alpha-cristobalite SiO2 (P41212), (001) surface, 10.6 Å film by PBEsol -> CBM depth below vacuum 4.39 eV [lab value: SiO2 (amorphous): electron affinity 0.9 eV (300 K, approximate)]
α-GaN, (101̄0) surface, 11.0 Å thick film by PBE -> CBM depth below vacuum 4.46 eV [lab value: electron affinity 4.06 eV ((10-10) face, scanning tunnelling spectroscopy in vacuum)]
Ga3AsSb2 (I-4m2), (100) surface, 8.5 Å film by PBEsol -> CBM depth below vacuum 4.16 eV
gallium scandium aluminum nitride Ga₃ScAl₂N₆ (P31m, no. 157), (101̄0) surface, 14.5 Å thick film by PBE -> CBM depth below vacuum 3.44 eV
Bi₂MnSe₂Te₂ (R3m, no. 160), 2D slab, 1 ML by PBE+D3(BJ) (remark: doubtful) -> CBM depth below vacuum 4.49 eV
MgO (F-43m), (110) surface, 21.2 Å film by MS2 -> CBM depth below vacuum 2.37 eV [lab value: MgO (Fm-3m): electron affinity 1 eV]
defect stannite In₂ZnSe₄, (101) surface, 10.5 Å thick film by PBE+D3 -> CBM depth below vacuum 4.75 eV
24H-CdI₂, 2D slab, 3-layer-thick film by r2SCAN+D3(BJ) -> CBM depth below vacuum 3.83 eV
In₂TeSe, 2D slab by WC (remark: doubtful) -> CBM depth below vacuum 4.34 eV
perovskite MgGeO₃, (001) surface, 9.9 Å thick film by LAK -> CBM depth below vacuum 4.46 eV
Ga₂PSb (P3m1, no. 156), (112̄0) surface, 4.1 Å thick film by r2SCAN -> CBM depth below vacuum 3.79 eV
tungsten molybdenum oxide WMoO₆ (Pm, no. 6), 2D slab, 1 ML by rev-vdW-DF2 (remark: doubtful) -> CBM depth below vacuum 7.24 eV
hafnium oxide HfO₂, (010) thin film, slab thickness of about 8 Å by HSE06@PBE -> CBM depth below vacuum 1.56 eV
Bi₃SbSeTe₅ (Cm, no. 8), 2D slab, 1 ML by rVV10 (remark: doubtful) -> CBM depth below vacuum 4.79 eV
B3 AlAs, (110) surface, 6.1 Å thick film by PBE -> CBM depth below vacuum 5.01 eV [lab value: AlAs (F-43m): electron affinity 3.5 eV (approximate value)]
GeSi3 (C2/m), (100) surface, 6.3 Å film, hydrogen-capped by PBEsol -> CBM depth below vacuum 3.54 eV
Ga₄SeS₃, 2D slab by PBE (remark: doubtful) -> CBM depth below vacuum 3.89 eV
wurtzite LiCl, (112̄0) surface, 13.7 Å thick film by HSE06@PBE -> CBM depth below vacuum 1.49 eV
zirconium tin sulfide ZrSn₃S₈ (P2/m, no. 10), 2D slab, 2-layer-thick film by HSE06@PBE -> CBM depth below vacuum 5.49 eV
alpha-GeTe, (112̄0) surface, 6.3 Å thick film by LDA -> CBM depth below vacuum 4.65 eV [lab value: GeTe (R3m): electron affinity 4.2 eV (2e+20 carriers per cm³, from Al-Al2O3-GeTe junction, tunnelling)]
orthorhombic ZnSiN₂, (100) surface, 7.9 Å thick film by RPBE -> CBM depth below vacuum 3.43 eV
Sb₂SeTe₂ (R3m, no. 160), 2D slab, 3-layer-thick film by LDA (remark: doubtful) -> CBM depth below vacuum 5.39 eV
MnSb₂F₁₂, tin-for-antimony substitution in a sheet, 16.7% Sn doping by r2SCAN (remark: doubtful) -> CBM depth below vacuum 8.85 eV
BSbO₄ (I4̄, no. 82), (100) surface, 4.8 Å thick film by PBEsol -> CBM depth below vacuum 2.98 eV
thallium oxide Tl₂O, nitrogen-for-oxygen substitution in a sheet, site fraction 1/12 by r2SCAN -> CBM depth below vacuum 4.07 eV
yttrium scandium gallium nitride Y₂ScGaN₄ (R3m, no. 160), (112̄0) surface, 4.9 Å thick film by r2SCAN -> CBM depth below vacuum 2.27 eV
rhombohedral Bi2Se3 (R-3m), sheet, 2 layers by PBE+D3(BJ) -> CBM depth below vacuum 5.06 eV
Sn2S3Se (Pmc21), sheet, 2 layers by PBE+D3(BJ) (remark: doubtful) -> CBM depth below vacuum 5.17 eV
LaYO2I2 (Imma), sheet, 1 layer by HSE06@PBE -> CBM depth below vacuum 2.15 eV
rhodium copper fluoride RhCuF₈ (Imm2, no. 44), (100) surface, 6.2 Å thick film by r2SCAN+rVV10 -> CBM depth below vacuum 8.88 eV
β-TaNO (P21/c), (010) surface, 7.5 Å film by PBEsol -> CBM depth below vacuum 2.54 eV
MgCdS2, (11-20) film, about 8 Å thick ({110} on the underlying cubic axes) by HSE06@PBE -> CBM depth below vacuum 3.59 eV